{"formula": "Ce4ZrO10", "sg": "R-3m", "xc": "r²SCAN", "incompressibility [GPa]": 200}
{"formula": "MnMg₄Te₄S", "sg": "I-4", "xc": "r²SCAN+rVV10", "cell volume per atom [Å^3/atom]": 30.5}
{"formula": "Ta₃MgH₅", "sg": "Cm", "xc": "r²SCAN", "E_form [eV/atom]": -0.18}
{"formula": "spinel Cr₂FeO₄", "experimental value": "volume 10.50 Å³/atom (diffraction)", "xc": "PBE", "cell volume per atom [Å^3/atom]": 10.5}
{"formula": "Hg₃CsCl₅", "sg": "I4mm", "xc": "r²SCAN+rVV10", "E_form [eV/atom]": -1.12}
{"formula": "AuHf₃", "sg": "Pm-3n", "xc": "PBE", "magnetization M [μ_B/atom]": 0.00}
{"formula": "V₂NbNaO₈", "sg": "P2₁/m", "xc": "r²SCAN+rVV10", "E_form [eV/atom]": -2.63}
{"formula": "TcNbB", "sg": "P-62m", "xc": "r²SCAN", "E_form [eV/atom]": -0.62}
{"formula": "Ta3Co2Ni4Ga3", "sg": "I4/mmm", "xc": "r²SCAN", "crystallographic density Dx [g/cm³]": 11.75, "cohesive energy [eV/atom]": 5.40, "total density of states (TDOS) at EF [per eV per atom]": 0.26}
{"formula": "ordered Mg₀.₂₅Hg₀.₇₅Se", "sg": "R3m", "xc": "r²SCAN+rVV10", "shear modulus of elasticity [GPa]": 13.4, "E [GPa]": 37}
{"formula": "AuLaO₂", "sg": "Pbcm", "xc": "r²SCAN", "crystallographic density Dx [g/cm³]": 8.28, "energy relative to competing phases [meV atom⁻¹]": 126, "cohesive energy [eV/atom]": 5.56}
{"formula": "ZnCoO₅P", "sg": "C2/c", "xc": "r²SCAN+U", "crystallographic density Dx [g/cm³]": 4.50, "energy relative to competing phases [meV atom⁻¹]": 58}